First-principles data

Task: estimate the r2SCAN result for TiTaBa₂O₆ (P4/mmm).
Answer: calculated band gap Eg 0.00 eV

Q: What does PET-MAD-S 1.6 (machine-learned potential) give for WAu4 (I4/m) (-2% uniaxial strain along [100])?
A: The volume is 17.1 Å3/atom.

Task: estimate the HLE17 result for HgCd₅S₃Te₃ (Cm) (+1.6% biaxial strain in the (001) plane).
Answer: calculated band gap Eg 1.04 eV

Task: estimate the MS2 result for AlAgHBr₃ (P1).
Answer: calculated band gap Eg 4.21 eV

Q: What does AM05 give for C40 molybdenum disilicide (remark: doubtful: the gap is so narrow that the bands may be crossed or inverted)?
A: The calculated smallest direct gap is 0.547 eV.

Q: What does MACE-MPA-0 (machine-learned potential) give for Zn₃Pb₂Mg₂S₇ (Cm)?
A: The B0 is 42 GPa.

Task: estimate the PBEsol result for TaPb₂ScO₆ (P4/mbm) (-3% uniaxial strain along [100], other dimensions held).
Answer: energy relative to the unstrained structure 11.79 meV/atom and applied uniaxial stress (σ > 0 for tension) -9.249 GPa

Task: estimate the PBEsol+SOC result for Rh₂UGe₂ (I4/mmm) (+2.4% uniaxial strain along [100], other dimensions held).
Answer: calculated band gap Eg 0.00 eV
Experimentally, unstrained Rh2UGe2 (phase not stated) has a band gap of 0 eV (a metal, no gap).

Q: What does LDA give for RbAlAsH (P63mc) (remark: doubtful: it includes the strain energy of another functional's geometry)?
A: The enthalpy of formation is -0.51 eV per atom.

Q: What does PBEsol give for CoIrMnV (Pmmm) (remark: doubtful)?
A: The magnetocrystalline anisotropy energy (MAE, easy axis positive) is -0.183 meV/atom and the magneto-crystalline anisotropy energy (MAE) per volume (positive values favour an easy axis) is -2.468 MJ/m³.

Task: estimate the r2SCAN result for Ni₃Pt₂B₂ (C2/m) (at 1.5 GPa).
Answer: electronic DOS in a window of about ±0.2 eV centered on the Fermi energy 0.450 states/eV per atom

Task: estimate the r2SCAN result for alamosite (lead metasilicate).
Answer: softest optical mode frequency at q = 0 (negative if unstable) 26.18 cm-1

Task: estimate the LDA result for Ti₂MoNbO₈ (C222).
Answer: spin polarization ratio near the Fermi energy 42.78 % and maximum spin magnetic moment on a single atom 1.105 Bohr magnetons

Q: What does r2SCAN give for Be₂HgMgCd₄Te₈ (Imm2) (+1.2% shear strain between [001] and [010])?
A: The directional harmonic mean hole mass ⟨1/mh*⟩⁻¹ is 0.261 mₑ, the energy relative to the unstrained structure is 0.337 meV/atom and the shear stress is 0.289 GPa.

Q: What does SevenNet-0 (machine-learned potential) give for Rh4Sb4SeS3 (R3) (remark: without LO-TO splitting)?
A: The top zone-centre optical mode is 268 cm-1.

Task: estimate the HSE06 result for wurtzite-derived beryllium silicon nitride (-1% biaxial strain in the (010) plane).
Answer: me* 0.45 mₑ

Task: estimate the OFR2 result for L12 Cu₃Ag (on the lattice of PdCu3) (remark: doubtful: the k-mesh, or the interpolation on it, may be too coarse).
Answer: electronic DOS in a window of about ±0.2 eV centered on the Fermi energy 0.324 states/eV per atom and average vF 8.907 10⁵ m/s

Task: estimate the WC result for In₂Hg₂MgSr (P3̄m1).
Answer: enthalpy of formation -0.35 eV per atom

Q: What does PBEsol give for GaCd₂AgSe₄ (Cm)?
A: The volume is 26.3 Å3/atom.

Task: estimate the r2SCAN result for Pb₃SSe₂ (P3̄m1) (+0.75% biaxial strain in the (0001) plane).
Answer: energy relative to the unstrained structure 0.736 meV/atom and ⟨σ∥⟩ (tension positive) 0.571 GPa

Task: estimate the r2SCAN result for SnHgCu₂Se₄ (Amm2).
Answer: electronic DOS in a window of about ±0.4 eV centered on the Fermi energy 0.294 states/eV per atom and relative energy vs. I4̄2m ordering 51.42 meV/atom

Task: estimate the HSE06 result for ZnSe (Fm-3m) (remark: doubtful: it includes the strain energy of another functional's geometry).
Answer: enthalpy of formation -0.54 eV per atom
When ZnSe (F-43m) is measured, the formation enthalpy is -163 kJ/mol (298 K).

Task: estimate the WC result for InGa3AsSb3 (P3m1) (on the lattice of InGa3PSb3).
Answer: electronic DOS in a window of about ±0.2 eV centered on the Fermi energy 0.064 states/eV per atom

Q: What does LDA give for NiFe (P4/nmm)?
A: The electronic DOS in a window of about ±0.2 eV centered on the Fermi energy is 0.997 states/eV per atom, the average vF is 2.869 10⁵ m/s, the spin polarization ratio near the Fermi energy is -13.98 % and the maximum spin magnetic moment on a single atom is 2.339 Bohr magnetons.
In experiments on NiFe (alloy, Fm-3m), the ordered moment is 2.6 μB (for Fe, neutron diffuse scattering).